Computed values

- marcasite-type OsP2, (010) slab, 14.7 Å film: hybrid DFT (HSE06) theoretical energy gap 1.24 eV [expt.: bulk OsP2 (Pnnm): band gap = 1.13 eV (powder, 298 K, diffuse reflectance)]
- GeFe2O4 (Fd-3m, cubic), point defect Cu_Ge, 1 in 4: DFT (PBE) lattice parameter a 8.473 Å, average distance from the impurity site to the 4 nearest atoms 1.995 Å, volume change per atom 0.697 %
- ordered W0.5Mo0.5S1.5Se0.5 (Cm, monoclinic), atomically thin sheet, 1 layer: DFT-LDA (remark: doubtful) E_vac − E_CBM 4.41 eV
- AlB5N6 (P-62m, hexagonal): r2SCAN+rVV10 (remark: doubtful: the cell and its end members may not have kept one structure) energy of mixing ΔE_mix (reference states: BN and AlN, both in space group P-6m2) 163.2 meV/atom
- PtAu (P4/mmm, tetragonal): DFT (PBE) (remark: doubtful) mean density of states in a window of roughly ±0.4 eV centred on E_F 0.815 states/eV per atom
- BeAlB (F-43m), (110) surface, 3.5 Å film: PBE+D3(BJ) (remark: doubtful) vacuum work function 3.99 eV
- ordered Mg0.25Cd0.25Zn0.5S (R3m, rhombohedral): DFT (PBEsol) softest optical mode frequency at q = 0 (negative if unstable) 41.24 1/cm
- IrPt2 (Immm, orthorhombic): DFT (PBE) V/N 15.2 Å^3/atom
- ordered Mg0.625Hg0.375 (P63/mcm, hexagonal), point defect Hg_Mg^0 (8-fold site), 32-atom cell, Mg-rich: rev-vdW-DF2 (remark: doubtful: it includes the strain energy of another functional's geometry) formation energy 1.06 eV
- ordered Sr0.5Ca0.5Te (P4/mmm, tetragonal), (110) slab, 19.4 Å film: DFT-LDA theoretical energy gap 1.66 eV
- MgCd2S3 (P63mc), In substituting for Cd (site 2 of 2), 1 in 12: PBE+D3(BJ) (remark: doubtful: it includes the strain energy of another functional's geometry) energy of substitution 1.03 eV
- L10 CoPt (P4/mmm), (110) surface, 5.6 Å film: DFT (PBEsol) mean nearest-neighbour distance 2.586 Å, slab thickness between the outermost nuclei 3.726 Å, minimum atomic pair distance r_min 2.565 Å
- TiMoS3Se (P3m1, trigonal): GFN1-xTB (tight binding) (remark: doubtful: it relaxed to a cell whose proportions differ from the given one's by over 8%) mean density of states in a window of roughly ±0.4 eV centred on E_F 0.483 states/eV per atom
- η-Zr4Ru2N, point defect Ru_i^0, 28-atom cell, from the pure elements: LAK (remark: doubtful: it includes the strain energy of another functional's geometry) formation energy 5.55 eV
- rhombohedral BaTiO3, under +1.2% of biaxial strain in the (0001) plane: DFT (PBE) lattice parameter a 5.794 Å, lattice parameter c 7.042 Å [expt.: unstrained BaTiO3 (rhombohedral, R3m): a = 5.656, c = 6.951 Å (hexagonal axes)]
- Pb3Hf2TiO9 (P3m1, trigonal): hybrid DFT (HSE06) theoretical energy gap 4.07 eV
- Fe2PtNi (Pmmm): DFT (PBE) magnetic moment per atom 1.64 μ_B/atom
- ordered In0.4Ga0.2Al0.4P (R3m, rhombohedral), (11-20) slab, 4.0 Å film: DFT-LDA E_vac − E_CBM 3.94 eV
- GeSiO4 (Cmmm), (100) surface, 9.1 Å film: HSE06@PBE theoretical energy gap 4.52 eV
- GaAlP2 (P3m1), (11-20) surface, 9.6 Å film: DFT (PBE) ionisation energy 5.73 eV
- ordered Mg0.2Zn0.8O (Cm, monoclinic), point defect V_Zn^0 (site 3 of 4), 30-atom cell, from the pure elements: MACE-MPA-0 (machine-learned potential) formation energy 4.48 eV
- β-Ge3N4 (P63/m), (0001) surface, 4.6 Å film: DFT (PBEsol) E_vac − E_CBM 5.66 eV
- BaZrO3 (P4/mmm, tetragonal), point defect V_Ba^0, under +1.5% of biaxial strain in the (001) plane, 30-atom cell: AM05 (remark: doubtful: the moment doesn't fit the electron count, so bands are partly filled on this k-mesh) total spin magnetic moment of the cell 1.869 Bohr magnetons, largest atomic spin magnetic moment 0.132 Bohr magnetons
- ordered Ba0.5Ca0.5TiO3 (I-42m, tetragonal): MACE-MPA-0 (machine-learned potential) V/N 12.4 Å^3/atom